Formula & Space group & Case & Method & Remark & Result & expt. \\
\hline
WS2 & - & sheet, -0.75% biaxial strain in its plane & DFT-PBE & - & ionization potential 5.69 eV & - \\
face-centered cubic Co & - & - & DFT-PBE & - & net magnetization 1.63 μB per atom & saturation moment per atom = 1.7 μB (fcc, bulk phase value) \\
W2Mo2S7Se & Pm & - & DFT-PBE & - & calculated energy gap 0.88 eV & - \\
CsLiCoF4 & P4/mmm & at 3 GPa & DFT-r2SCAN & - & dilatation ΔV/V -6.524 % & - \\
InAl2As3 & P3m1 & - & DFT-PBE & - & V/N 25.4 Å^3/atom & - \\
SnSSe & - & sheet & DFT-PBEsol & doubtful & CBM depth below vacuum 5.76 eV & - \\
2H-NbSe$_{2}$ & - & - & vdW-DF-C09 & - & V/N 21.9 Å^3/atom & volume = 21.44 Å³/atom (diffraction) \\
orthorhombic titanium oxide (TiO$_{2}$) & Pnma & - & PBEsol+U & - & calculated smallest valence-to-conduction band gap at the same k-point 3.639 eV & TiO2 (anatase, I41/amd): smallest direct gap = 3.5 eV \\
orthorhombic potassium lanthanum zirconium oxide (KLaZr$_{2}$O$_{6}$) & Pmm2 & - & DFT-PBE & - & E$_{form}$ -3.20 eV atom⁻¹ & - \\
rhombohedral yttrium scandium indium nitride (YSc$_{2}$In$_{2}$N$_{5}$) & R$\bar{3}$m & - & PW91 & doubtful: it includes the strain energy of another functional's geometry & E$_{form}$ -1.22 eV atom⁻¹ & - \\
Sc2GaAlS6 & R3 & +1% uniaxial strain along [0001] & DFT-PBEsol & - & V/N 19.3 Å^3/atom & - \\
tetragonal TiPbO$_{3}$ & - & - & DFT-HSE06 & - & calculated energy gap 3.23 eV & - \\
WRuIrPt & Pmm2 & - & DFT-r2SCAN & - & D(E) averaged from about 0.2 eV below to about 0.2 eV above E$_{F}$ 0.801 states/eV per atom; Fermi-surface average of v$_{F}$ 3.501 10⁵ m/s & - \\
monoclinic ordered W$_{0.5}$Mo$_{0.5}$S$_{0.75}$Te$_{1.25}$ & Pm & -0.75% [100] uniaxial strain & PET-MAD-S 1.6+D3(BJ) (machine-learned potential) & - & strain-induced change in total energy 0.508 meV per atom; axial stress under uniaxial loading (tensile positive) -0.949 GPa & - \\
Al3P2As & P3m1 & +1.5% uniaxial strain along [0001] & DFT-PBE & - & V/N 22.0 Å^3/atom & - \\
Mn$_{2}$PVS$_{6}$ & - & two-dimensional crystal & DFT-PBE & - & E$_{form}$ -0.47 eV atom⁻¹ & - \\